{"compound": "Cd₂BaI₆", "space_group": "P3̄m1, No. 164", "method": "HSE06+D3", "mean atomic volume [Å³ per atom]": 37.9}
{"compound": "FeTaB₃", "space_group": "Cmcm, No. 63", "method": "DFT-r2SCAN", "mean atomic volume [Å³ per atom]": 8.8}
{"compound": "BC₄N", "space_group": "P3m1, No. 156", "method": "DFT-HSE06", "mean atomic volume [Å³ per atom]": 5.7}
{"compound": "LuAlO3", "space_group": "C2/c", "method": "DFT-PBE", "mean atomic volume [Å³ per atom]": 12.6}
{"compound": "Co₂OF₃", "space_group": "P3̄m1, No. 164", "method": "r2SCAN+rVV10", "mean atomic volume [Å³ per atom]": 11.3}
{"compound": "RaO₂", "space_group": "I4/mmm, No. 139", "method": "DFT-r2SCAN", "mean atomic volume [Å³ per atom]": 18.1}
{"compound": "CrIn₃Te₅", "space_group": "P3m1, No. 156", "method": "r2SCAN+rVV10", "mean atomic volume [Å³ per atom]": 33.1}
{"compound": "Fe₄BaKO₈", "space_group": "R3, No. 146", "method": "DFT-r2SCAN", "mean atomic volume [Å³ per atom]": 14.9}
{"compound": "Hg₈Au", "space_group": "R3̄m, No. 166", "method": "DFT-r2SCAN", "mean atomic volume [Å³ per atom]": 25.1}
{"compound": "Hg₂Cs₂I₅Br", "space_group": "P1, No. 1", "method": "DFT-r2SCAN", "mean atomic volume [Å³ per atom]": 48.0}
{"compound": "NiK₃SiO₅", "space_group": "P1̄, No. 2", "method": "DFT-r2SCAN", "mean atomic volume [Å³ per atom]": 16.2}
{"compound": "HfF4", "space_group": "P4/nbm", "method": "r2SCAN+rVV10", "mean atomic volume [Å³ per atom]": 12.0, "expt.": "HfF4 (C2/c): volume 11.89 Å³/atom (diffraction)"}
{"compound": "ZnOs2O6", "space_group": "P42/mnm", "method": "DFT-r2SCAN", "mean atomic volume [Å³ per atom]": 10.8}
{"compound": "cesium phosphate (Cs₃PO₄)", "space_group": "P2₁/m, No. 11", "method": "DFT-PBE", "mean atomic volume [Å³ per atom]": 22.9}
{"compound": "Ni₂Ca₂B", "space_group": "C2/c, No. 15", "method": "DFT-r2SCAN", "mean atomic volume [Å³ per atom]": 16.9}
{"compound": "Ni₂MgLiH₆", "space_group": "Fm3̄m, No. 225", "method": "DFT-r2SCAN", "mean atomic volume [Å³ per atom]": 7.0}